orthorhombic SnAu₂BaS₄ (C222₁, #20)
functional: HSE06
calculated minimum direct band gap: 1.82 eV

monoclinic SiH₃Br (bromosilane) (P2₁/c, #14)
functional: HSE06
calculated minimum direct band gap: 6.03 eV

monoclinic LiRbF₂ (C2/c, #15)
functional: r2SCAN0
calculated minimum direct band gap: 9.92 eV
density: 3.54 g/cm^3
energy relative to the most stable decomposition products: 3 meV atom⁻¹

trigonal MgCu₂S₂ (P3̄m1, #164)
functional: HSE06
calculated minimum direct band gap: 2.17 eV
density: 4.56 g/cm^3
energy relative to the most stable decomposition products: 34 meV atom⁻¹

triclinic Cu₂NaRbO₄ (P1̄, #2)
functional: HSE06
calculated minimum direct band gap: 3.02 eV

Li2Mg2GeO5 (Cmc21)
functional: HSE06
calculated minimum direct band gap: 4.25 eV

monoclinic FeMg₂O₃ (C2/m, #12)
functional: r2SCAN+U
calculated minimum direct band gap: 1.73 eV

monoclinic HgC₂H₆ (P2₁/c, #14)
functional: HSE06
calculated minimum direct band gap: 5.17 eV

tetragonal BeB₂O₄ (I4̄2d, #122)
functional: HSE06
calculated minimum direct band gap: 9.90 eV

tetragonal TiCu₄S₄ (I4̄2m, #121)
functional: r2SCANh
calculated minimum direct band gap: 2.57 eV
density: 4.60 g/cm^3
energy relative to the most stable decomposition products: -60 meV atom⁻¹

orthorhombic ThNa₂F₆ (Immm, #71)
functional: HSE06
calculated minimum direct band gap: 8.97 eV

tetragonal Cd₄RbP₃ (P4/mmm, #123)
functional: HSE06
calculated minimum direct band gap: 1.06 eV

cubic Tl₂HfBr₆ (thallium hafnium bromide) (Fm3̄m, #225)
functional: PBE
calculated minimum direct band gap: 3.03 eV

orthorhombic YRb₃P₂ (Ibam, #72)
functional: HSE06
calculated minimum direct band gap: 1.41 eV

tetragonal LuOBr (lutetium oxybromide) (P4/nmm, #129)
functional: HSE06
calculated minimum direct band gap: 5.60 eV

tetragonal SnMgLi₂Se₄ (I4̄2m, #121)
functional: HSE06
calculated minimum direct band gap: 2.52 eV
measured: SnMgLi2Se4 (orthorhombic diamond-like, Pmn21): band gap = 2.62 eV (powder, 300 K, UV-vis-NIR diffuse reflectance)

tetragonal Au₄K₅Se₈Cl (P4/m, #83)
functional: r²SCAN
calculated minimum direct band gap: 1.10 eV

HgMnF6 (R-3)
functional: r2SCAN+U
calculated minimum direct band gap: 2.94 eV

Ba2InO3I (P4/nmm)
functional: HSE06
calculated minimum direct band gap: 2.97 eV

monoclinic NaMnO₂ (sodium manganese dioxide) (P2₁/c, #14)
functional: r²SCAN
calculated minimum direct band gap: 1.12 eV

Sr2MgOsO6 (I4/m)
functional: HSE06
calculated minimum direct band gap: 0.15 eV

orthorhombic FePrO₃
functional: r2SCAN+U
remark: 4f levels left out
calculated minimum direct band gap: 2.71 eV
measured: smallest direct gap = 2.08 eV (powder, diffuse reflectance)

trigonal PtK₂C₂ (P3̄m1, #164)
functional: HSE06
calculated minimum direct band gap: 1.68 eV

NaHfIrSn (F-43m)
functional: HSE06
calculated minimum direct band gap: 2.27 eV